BaS [No. 160] was studied in r²SCAN, where its calculated band gap equals 2.64 eV. As measured, BaS (Fm-3m) has an optical gap of 3.88 eV (at an unstated temperature).